MgGeZnO3 in P3m1, on the lattice of MgCdZnO3 by r2SCAN -> theoretical smallest direct gap 1.542 eV
ordered Sn₀.₅Ge₀.₅Se in Pmn2₁, cell parameters taken from SnGeS₂ by HSE06 -> theoretical smallest direct gap 1.276 eV
ClRe₃S₄ in P-1 by PBE0@PBE -> theoretical smallest direct gap 2.631 eV
BaHf₂O₆Sr in Fm-3m, -3.6% biaxial strain in (001), no Poisson relaxation by AM05 -> theoretical smallest direct gap 3.690 eV
MgPbSeTe in R3m by PBEsol -> theoretical smallest direct gap 0.890 eV
La₂O₆W in P2₁2₁2₁ by PBE0@PBE -> theoretical smallest direct gap 5.890 eV
Al4PAs2Sb in Pmm2, +1% biaxial strain in the (001) plane by LDA -> theoretical smallest direct gap 0.723 eV
AlGa₂N₃ in Imm2, (001) biaxial strain, ε = +1.5% by PBE0@PBE -> theoretical smallest direct gap 4.291 eV; vs measured: AlGa2N3 (alloy, P63mc): band gap 4.09 eV (film, photoluminescence peak)
Cl₄Cs₆O in R-3c, (0001) biaxial strain, ε = +1% by HSE06@PBE -> theoretical smallest direct gap 3.303 eV
CdI2-type tin diselenide, (0001) biaxial strain, ε = +1.5% by PBE+D3(BJ) -> theoretical smallest direct gap 0.437 eV; vs measured: unstrained SnSe2 (CdI2 type, P-3m1): smallest direct gap 1.97 eV (single crystal, 77 K, allowed direct transitions, optical absorption edge)
Al₅As₂In₃P₂Sb₄ in Cm, (010) biaxial strain, ε = -0.8% by optB88-vdW -> theoretical smallest direct gap 0.547 eV
O₆Sr₂TiZr in I4/m by HSE06 -> theoretical smallest direct gap 4.115 eV
AuAg2Cl3 in Cmcm by PBEsol+U -> theoretical smallest direct gap 0.218 eV
BiGeS₄Sb in R3m by rev-vdW-DF2 -> theoretical smallest direct gap 0.251 eV
AgCd2AlS4 in Pmn21, +3% biaxial strain in the (001) plane by HSE06@PBE -> theoretical smallest direct gap 2.558 eV
LiScO2 in P41212, on the lattice of LiAlO2 by HSE06 -> theoretical smallest direct gap 6.174 eV
diamond-cubic germanium by rSCAN -> theoretical smallest direct gap 0.276 eV
InO₃Sc in P3m1 by LDA -> theoretical smallest direct gap 2.156 eV
Cu₂GaInO₄ in P-6m2, ε = +1.5% along [0001], all other strain components zero by PBE0 -> theoretical smallest direct gap 3.288 eV
TiSn2S2Se4 in P3m1 by HSE06 -> theoretical smallest direct gap 0.934 eV
MoSe₂Te₂W in P-6m2, +1% [11-20] uniaxial strain by HSE06@PBE -> theoretical smallest direct gap 1.262 eV
NaCl-type calcium telluride by r²SCAN+D3(BJ)-ATM -> theoretical smallest direct gap 3.037 eV
antifluorite beryllium carbide, +2.4% biaxial strain in (110), no Poisson relaxation by HSE06@PBE -> theoretical smallest direct gap 4.623 eV
wurtzite indium phosphide, -1% [0001] uniaxial strain by HSE06@PBE -> theoretical smallest direct gap 1.375 eV; vs measured: InP (P63mc): band gap 1.42 eV (nanostructure, 300 K, photoluminescence)